DFT results

HSE06@PBE predicts that Cl substituting for O (4-fold site) in monoclinic ZrO2 (P21/c) (1 in 16) has a computed widest gap near the Fermi level of 4.547 eV, a computed gap between filled and empty levels of 0.801 eV, a net spin moment of the cell of 0.998 μB and a largest spin moment on one atom of 0.195 μB. In experiments on undoped ZrO2 (P21/c), the band gap is 5.5 eV.